Q: What does DFT-PBEsol give for ordered Si0.5Ge0.5O2 (P1)?
A: The frequency of the highest optical mode at Γ in the computed cell is 1086 cm^-1 and the E_mix (ref. SiO2 and GeO2, both C2/c) is 12.34 meV per atom.

Q: What does DFT-r2SCAN give for Co2Ir3 (I4/mmm) (remark: doubtful)?
A: The frequency of the highest optical mode at Γ in the computed cell is 255.1 cm^-1.

Q: What does DFT-r2SCAN give for Ca2O7Ta2 (C2/m)?
A: The frequency of the highest optical mode at Γ in the computed cell is 905.8 cm^-1.

Q: What does DFT-r2SCAN give for Mg4ZnS2SeTe2 (Cm)?
A: The frequency of the highest optical mode at Γ in the computed cell is 355.6 cm^-1 and the E_mix (ref. Zn5S2SeTe2 and Mg5S2SeTe2, both Cm) is 25.90 meV per atom.

Task: estimate the DFT-r2SCAN result for In4Bi3Sb (P-43m).
Answer: frequency of the highest optical mode at Γ in the computed cell 159.2 cm^-1 and E_mix (ref. InSb and InBi, both F-43m) 3.521 meV per atom

Q: What does PET-OMat-S (machine-learned potential) give for Au2CdS4Si (I-42m)?
A: The frequency of the highest optical mode at Γ in the computed cell is 459.4 cm^-1.

Q: What does DFT-r2SCAN give for BaO9Sn2Sr2Ti (P3m1)?
A: The frequency of the highest optical mode at Γ in the computed cell is 806.5 cm^-1.

Task: estimate the MACE-MPA-0+D3(BJ) (machine-learned potential) result for S2Si (P42/nmc).
Answer: frequency of the highest optical mode at Γ in the computed cell 585.2 cm^-1

Task: estimate the PET-MAD-S 1.6 (machine-learned potential) result for ordered In0.5Al0.25Ga0.25Te0.75Se0.25 (Cm).
Answer: frequency of the highest optical mode at Γ in the computed cell 361.9 cm^-1 and E_mix (ref. In2AlGaSe4 and In2AlGaTe4, both Cm) -1.109 meV per atom

Task: estimate the DFT-r2SCAN result for Sb2Sn2Te5 (Cm).
Answer: frequency of the highest optical mode at Γ in the computed cell 143.2 cm^-1

Task: estimate the PET-OMat-S (machine-learned potential) result for ZnHg5Te6 (I222).
Answer: frequency of the highest optical mode at Γ in the computed cell 162.8 cm^-1

Task: estimate the optPBE-vdW result for Br2Cl4STl2 (I4/mmm).
Answer: frequency of the highest optical mode at Γ in the computed cell 310.2 cm^-1

Task: estimate the PET-MAD-S 1.6 (machine-learned potential) result for ordered BaYAgS2Te0.5Se0.5 (Amm2).
Answer: frequency of the highest optical mode at Γ in the computed cell 268.1 cm^-1

Task: estimate the r2SCAN+D3(BJ) result for AsCl2PTe2 (Pm).
Answer: frequency of the highest optical mode at Γ in the computed cell 331.5 cm^-1 and E_mix (ref. TeAsCl and TePCl, both P3m1) -7.425 meV per atom

Q: What does DFT-PBEsol give for AsBr2Cl4Cs2Na (I4/mmm)?
A: The frequency of the highest optical mode at Γ in the computed cell is 259.6 cm^-1.

Q: What does DFT-PBEsol give for FeRbSe2 (C2/c) (+1.6% equibiaxial strain in (010), other strain components zero)?
A: The frequency of the highest optical mode at Γ in the computed cell is 301.6 cm^-1, the maximum site-projected spin moment is 2.811 μB, the energy relative to the unstrained structure is 2.629 meV per atom and the average of the two in-plane principal stresses (tension taken as positive) is 0.908 GPa.
In experiments on unstrained FeRbSe2 (C2/c), the ordered moment is 2.66 μB (powder, for Fe, neutron diffraction).